[r2SCAN meta-GGA] ScHfZn4 (space group F-43m, No. 216): 400–700 nm absorption cross section per volume of a sphere in water in the small-particle limit = 24 μm²/μm³, 700–1350 nm absorption cross section per volume of a sphere in water in the small-particle limit = 4.3 μm²/μm³
[r²SCAN+U] NiTe6O13 (space group R-3, No. 148): mean atomic volume = 14.2 Å³ per atom; vs observed: volume 14.03 Å³/atom (298 K, diffraction)
[r2SCAN meta-GGA] Sr2IrAgN (space group P4/mmm, No. 123): product of resistivity and electron mean free path along the least favourable axis = 29.2 ×10⁻¹⁶ Ω m²
[r2SCAN meta-GGA] Am2O2Se (space group P-3m1, No. 164): Im ε_inter at ħω = 0.5 eV = 15, Im ε_inter at ħω = 0.75 eV = 10, Im ε_inter at ħω = 1 eV = 10, Im ε_inter at ħω = 1.25 eV = 4.8, Im ε_inter at ħω = 1.5 eV = 3.5, Im ε_inter at ħω = 2 eV = 0.08
[r²SCAN+rVV10] RbPtH2Cl8 (space group P-1): hole effective mass mh* at 14° from the b* axis = 3.0 m_0, hole eff. mass (18° from [101]) = 5.2 m_0, hole eff. mass (14° from [10−1]) = 6.8 m_0
[r2SCAN meta-GGA] CaAu2Al5 (space group Immm, No. 71): calcium electric field gradient (Vzz) = 3.23 ×10²¹ V/m², Ca quadrupolar asymmetry parameter ηQ = 0.01, modulus of the calcium nuclear quadrupole coupling e²Qq/h = 3.19 MHz, highest Ca NQR frequency = 0.683 MHz
[r2SCAN meta-GGA] HfNbGa (space group P4/nmm, No. 129): formation energy = -0.45 eV/atom
[r2SCAN meta-GGA] FeCo (space group Amm2, No. 38): formation energy = -0.14 eV/atom
[r²SCAN+rVV10] K5H3Cl2 (space group C2/m, No. 12): hole effective mass along [010] = 3.7 m_0, hole effective mass mh* at 4° from [100] = 6.2 m_0, hole eff. mass (4° from ab-plane normal) = 20 m_0
[r2SCAN meta-GGA] TaV2B (space group Cmcm, No. 63): Im ε_inter at ħω = 3 eV = 19, Im ε_inter at ħω = 5 eV = 13
[r2SCAN meta-GGA] CeHTe (space group P-6m2, No. 187): mean atomic volume = 22.2 Å³ per atom
[r2SCAN meta-GGA] La2Cr2Si2N (space group C2/m, No. 12): bulk modulus = 95 GPa
[r²SCAN+U+rVV10] Fe2ZrI8 (space group C2/m, No. 12): NN Fe–I separation = 2.63 Å, NN Zr–I separation = 2.80 Å
[r²SCAN shifted to the HSE06 gap] AgBi2F8 (space group C2/m): principal index of refraction at λ = 589 nm with vibration direction 24° from c = 1.88, refractive index at 589 nm for light polarized along b = 2.24, index of refraction at 589 nm along a principal axis tilted 42° from a = 2.39
[r²SCAN shifted to the HSE06 gap] NbO(PO4) (niobyl phosphate) (space group Pnma, No. 62): long-wavelength index of refraction = 1.89, electronic part of the relative permittivity (εel) = 3.57, real refractive index (589 nm) = 1.93, long-wavelength birefringence = 0.152, birefringence value (Δn) at λ = 589 nm = 0.165, Abbe number = 29
[r²SCAN shifted to the HSE06 gap] CuCdVO4 (space group Cmcm, No. 63): long-wavelength index of refraction = 2.32, electronic part of the relative permittivity (εel) = 5.39, real refractive index (589 nm) = 2.55, long-wavelength birefringence = 0.409, birefringence value (Δn) at λ = 589 nm = 0.669, lowest photon energy with direct absorption coefficient α_dir ≥ 1 μm⁻¹ = 2.43 eV
[r2SCAN meta-GGA] Ca2Ag3Ga (space group Cm): average QTAIM atomic volume of Ca = 14.9 Å^3, average QTAIM atomic volume of Ag = 27.1 Å^3, average QTAIM atomic volume of Ga = 23.9 Å^3
[r2SCAN meta-GGA] TiV2Pt (space group P42/mmc, No. 131): optical dielectric constant (real part, 633 nm) = -10, ε2 at 633 nm = 33
[r2SCAN meta-GGA] BaAu2Ge2 (space group I4/mmm, No. 139): modulus of rigidity (G) = 25.2 GPa, modulus of elasticity in tension = 67.4 GPa, Poisson coefficient = 0.33, ρ_calc = 9.64 g/cm3, bulk modulus of elasticity = 68.0 GPa, AU = 0.38
[r²SCAN+rVV10] Cs6OCl4 (space group R-3c, No. 167): elastic constant C11 = 25.0 GPa, elastic constant C12 = 10.3 GPa, elastic constant C13 = 9.9 GPa, elastic constant C33 = 31.0 GPa, elastic constant C44 = 9.7 GPa, elastic constant C14 = -0.7 GPa
[HSE06 hybrid DFT] Ba3Ag2Zn2Sb4 (space group P-3m1, No. 164): calculated band gap in the presence of spin-orbit coupling = 0.00 eV
[r2SCAN meta-GGA] Sc4GeAsS2 (space group P2/m, No. 10): density of states at the Fermi energy = 0.23 per eV per atom
[HSE06 hybrid DFT] AgAuS (space group P21/m, No. 11): calculated energy gap = 0.85 eV
[r2SCAN meta-GGA] Cu4TeS3 (space group Pmn21, No. 31): NN Cu–S separation = 2.23 Å, NN Cu–Te separation = 2.52 Å
[r2SCAN meta-GGA] BaPtAl (space group Pnma, No. 62): modulus of the aluminum nuclear quadrupole coupling e²Qq/h = 9.38 MHz, highest Al NQR frequency = 2.81 MHz
[HSE06 hybrid DFT] BaCuF5 (space group C2/m, No. 12): calculated min. direct gap = 3.32 eV
[r2SCAN meta-GGA] ZnCr2O7 (zinc bichromate) (space group P21, No. 4): me* = 9.50 m_0
[r²SCAN+rVV10] NH4H2PO2 (space group Cmme, No. 67): NN N–H separation = 1.04 Å, NN H–P separation = 1.41 Å, NN P–O separation = 1.51 Å
[r2SCAN meta-GGA] Ca2PbPtO6 (space group P21/c, No. 14): mean net atomic charge of Ca from Bader analysis = 1.61 e, mean net atomic charge of Pb from Bader analysis = 2.05 e, mean net atomic charge of Pt from Bader analysis = 1.62 e, mean net atomic charge of O from Bader analysis = -1.15 e
[r²SCAN+rVV10] C12H12N2O2 (space group P21/c, No. 14): mean atomic volume = 8.4 Å³ per atom
[r2SCAN meta-GGA] La6Ir2In (space group C2/m, No. 12): average QTAIM atomic volume of La = 27.3 Å^3, average QTAIM atomic volume of Ir = 29.7 Å^3, average QTAIM atomic volume of In = 46.6 Å^3
[HSE06 hybrid DFT] Cs3TlMn2Cl8 (space group P-3m1, No. 164): calculated min. direct gap = 4.96 eV, calculated band gap in the presence of spin-orbit coupling = 4.63 eV